DFT results

compound  space group  case  theory  average volume per atom [Å³/atom]  lab value
ordered Sn0.75Si0.25O2  C2/m, #12  -  PBEsol  11.0  -
MgTe2  Pnnm  -  LDA  28.8  MgTe2 (Pa-3): volume = 28.89 Å³/atom (diffraction)
NbMo2Si6 (niobium molybdenum silicide)  C222, #21  -  N12  13.7  -
chalcopyrite silver gallium telluride  -  -  r2SCAN  30.7  volume = 29.51 Å³/atom (diffraction)
MgGa3  P4/mmm  -  LDA  17.2  -
Pd2B (palladium boride)  Pnnm, #58  -2.4% biaxial strain parallel to (100)  PET-MAD-S 1.6 (machine-learned potential)  12.5  unstrained Pd2B (Pnnm): volume = 12.47 Å³/atom (diffraction)
CsAgH2I4  I422, #97  -  TPSSh  35.4  -
Fe8CoNi3  C2/m  -  HSE06  12.2  -
ordered AlSnSe1.5S0.5  Fmm2, #42  -  LAK  27.7  -
ordered Mg0.25Zn0.25Cd0.5Te  Pm, #6  -  HSEsol  32.1  -
PtPd3Mn4  I4/mmm  -  PBEsol  13.9  -
In4Al2AsSb5  P3m1, #156  +1% biaxial strain parallel to (0001)  r2SCAN  32.5  -
Ti2GeSi3  P4/nmm  -  r2SCAN  14.6  -
Mn5Si (manganese silicide)  Cmmm, #65  -  PBEsol  10.6  -
Zr-Mg compound Zr3Mg2  R-3m, #166  -  TM  21.9  -
WVN  P3m1  -  WC  11.3  -
ordered Ge0.5Si0.5O2  I4_1md, #109  uniaxial strain ε = -2% along [110]  PBEsol  8.6  -
ordered AlAs0.5P0.5  P-4m2, #115  -  PBEsol+D3(BJ)  21.2  -
TaIrGa5  P4/mmm  -  r2SCAN+SOC  16.3  -
Ir-Cu compound Ir4Cu3  R3, #146  -  HSE12  13.2  -
A15 V3Ge  Pm-3n, #223  -  rSCAN  13.3  volume = 13.69 Å³/atom (diffraction)
Ru2Al3  P-3m1  -  MACE-MPA-0 (machine-learned potential)  15.7  -
Zr3Te2  I4/mmm  -  HSE06+D3(BJ)  23.2  -
TaNiSi (tantalum nickel silicide)  F-43m, #216  at 10 GPa  HSE06  14.2  -